Calculated properties

formula & symmetry & system & method & remark & result & experimental value \\
\hline
(101)-oriented RhPb2 surface & I4/mcm & 6.6 Å film & optB88-vdW & - & computed band gap 0.00 eV & bulk RhPb2 (C16, I4/mcm): band gap 0 eV (a metal, no gap) \\
ordered Si0.25Ge0.75 & P-4m2 & - & DFT (PBEsol) & - & highest zone-centre vibration of the computed cell 394.6 cm⁻¹; energy of mixing from Si and Ge in the Fd-3m structure 14.98 meV/atom & - \\
AlCl3 & C2/m & - & PET-MAD-S 1.6+D3(BJ) (machine-learned potential) & - & volume 22.1 Å³/atom & volume 22.09 Å³/atom (diffraction) \\
TiSn3S4Te4 & R3m & neutral S vacancy (next to 3 Sn), 24-atom cell & DFT (PBEsol) & - & density of states within about 0.4 eV of the Fermi level 0.494 states/eV per atom & - \\
TaNbWSe4S2 & Cm & - & PBE+D3(BJ) & - & density 7.765 g/cm³; mean distance to the nearest neighbour 2.490 Å; lattice constant a 15.85 Å; lattice constant b 3.334 Å; lattice constant c 7.240 Å; β of the conventional cell 110.5 ° & - \\
TiSnSe4 & P2/m & - & optB88-vdW & - & density of states within about 0.4 eV of the Fermi level 0.352 states/eV per atom & - \\
TiW2CN2 & P-6m2 & - & DFT (PBE) & - & density of states within about 0.4 eV of the Fermi level 0.239 states/eV per atom & - \\
InGaAl2N4 & I-4 & (100) surface, 9.2 Å film & DFT (PBE) & - & mean distance to the nearest neighbour 1.885 Å; distance between the film's outermost nuclei 8.392 Å; shortest distance between two atoms 1.489 Å & - \\
(010)-oriented ordered In0.4Ga0.2Al0.4P surface & Cm & 7.9 Å film & WC & - & computed band gap 1.36 eV & - \\
La2Pt2BiSb & P-4m2 & - & PBEsol0 & - & computed band gap 1.13 eV & - \\
ordered MoS0.5Se1.5 & P3m1 & point defect As_Se (site 2 of 3), 1 in 12 & rev-vdW-DF2 & - & substitution energy 1.33 eV & - \\
(100)-oriented ordered Mg0.6Zn0.4O surface & C2/m & 12.8 Å film & DFT-LDA & - & electron affinity 4.22 eV & - \\
cubic ScN & - & - & HSE06 hybrid DFT & - & computed band gap 0.93 eV & band gap 0.9 eV \\
HfNiSi & I-4m2 & under -0.75% of biaxial strain in the (001) plane (on the ordered crystal's own axes) & DFT (PBE) & - & lattice constant a 4.059 Å; lattice constant c 5.816 Å & - \\
ordered Hf0.5Zr0.5GeO4 & C2 & neutral point defect F_i, 24-atom cell, from the pure elements & r2SCAN meta-GGA & - & defect formation energy 1.63 eV & - \\
B2 FeRh & Pm-3m & (110) surface, 8.5 Å film & DFT (PBEsol) & doubtful: it includes the strain energy of another functional's geometry & surface energy 2.24 J/m2 & - \\
β-TeO2 & - & nanosheet, 1 layer & HSE06@PBE & - & electron affinity 3.08 eV & - \\
Ga2CS & R3m & neutral point defect V_Ga (3-fold site), 28-atom cell & DFT-LDA & - & largest spin moment on one atom 0.099 μB & - \\
VBGe2 & P3m1 & (11-20) surface, 5.4 Å film & DFT-LDA & - & work function 4.47 eV & - \\
ordered Ba0.5Sr1.5InTaO6 & I4mm & - & MACE-MPA-0 (machine-learned potential) & - & energy of formation -2.76 eV/atom & - \\
ordered MgS0.75Te0.25 & Pm & point defect Bi_Te (site 2 of 2), 1 in 4 & r2SCAN+D3(BJ)-ATM & doubtful & net spin moment of the cell 0.333 μB; largest spin moment on one atom 0.087 μB & - \\
(110)-oriented WGeSi surface & I4mm & 4.6 Å film & rev-vdW-DF2 & - & density of states within about 0.2 eV of the Fermi level 0.882 states/eV per atom & - \\
TiSnS2Te2 & P3m1 & - & PBE+D3(BJ) & doubtful & density of states within about 0.4 eV of the Fermi level 0.541 states/eV per atom & - \\
PbSiO4 & Pmn21 & - & DFT-LDA & - & energy of formation -1.94 eV/atom & - \\
MgAu2TiGe2 & R3m & - & DFT (PBE) & - & computed gap between filled and empty levels 0.061 eV & - \\
ordered Ge1.5Si1.5N4 & R-3m & neutral point defect V_Si (6-fold site), 28-atom cell, from the pure elements & DFT (PBE) & - & defect formation energy 9.03 eV & - \\
ordered Sn0.5Si0.5S2 & P-4m2 & point defect As_S (next to 2 Si), 1 in 16 & rVV10 & doubtful & net spin moment of the cell 0.333 μB; largest spin moment on one atom 0.104 μB & - \\
demicheleite-(I) (BiSI) & Pnma & - & PET-MAD-S 1.6 (machine-learned potential) & - & volume 32.5 Å³/atom & volume 29.62 Å³/atom (diffraction) \\
α-Na2MgPb & - & neutral point defect Pb_i, 32-atom cell, from the pure elements & r2SCAN meta-GGA & - & defect formation energy 0.91 eV & - \\
ordered ZnS0.8Se0.2 & Cm & point defect Ga_Zn (site 3 of 5), 1 in 15 & PBE+D3(BJ) & doubtful: the moment doesn't fit the electron count, so bands are partly filled on this k-mesh & net spin moment of the cell 0.875 μB; largest spin moment on one atom 0.319 μB & - \\
BiSbSeTe2 & C2/m & nanosheet, 2 layers & rev-vdW-DF2 & - & electron affinity 4.66 eV & - \\
(110)-oriented half-Heusler MgCuBi surface & - & 6.7 Å film & PET-MAD-S 1.6 (machine-learned potential) & - & surface energy 0.74 J/m2 & - \\